First-principles data

crystal  space group  case  experiment  method  calculated E_g [eV]
Ga₃InO₆  P1  -  (In0.25Ga0.75)2O3 (alloy): band gap = 4.55 eV (PLD film)  GGA-PBEsol  1.7
rock-salt PbSe  Fm-3m  -  band gap = 0.27 eV (powder, diffuse reflectance)  SCAN  0.7
tetragonal gamma-AlLiO₂  -  -  -  GLLB-SC  8.3
ScCoSi  Pnma  (010) surface, 7.9 Å film  -  r²SCAN  0.0
3R-WS2  R3m  sheet, 1 layer  WS2 (R3m): optical gap = 2.0 eV (nanostructure, 1 layer, 295 K, photoluminescence)  GLLB-SC  2.6
BaCdFP  P4/nmm  (100) facet, 10.9 Å thick  -  HSE  1.7
hexagonal WSi2  P6222  (0001) surface, 6.6 Å film  WSi2 (hexagonal, P6222): band gap = 0.4 eV (film, thermal gap from intrinsic region above 800 K, metastable phase, sheet resistivity vs temperature)  HSE  0.0
GeSe₄Sn  -  2D sheet  -  GGA-PBEsol  0.2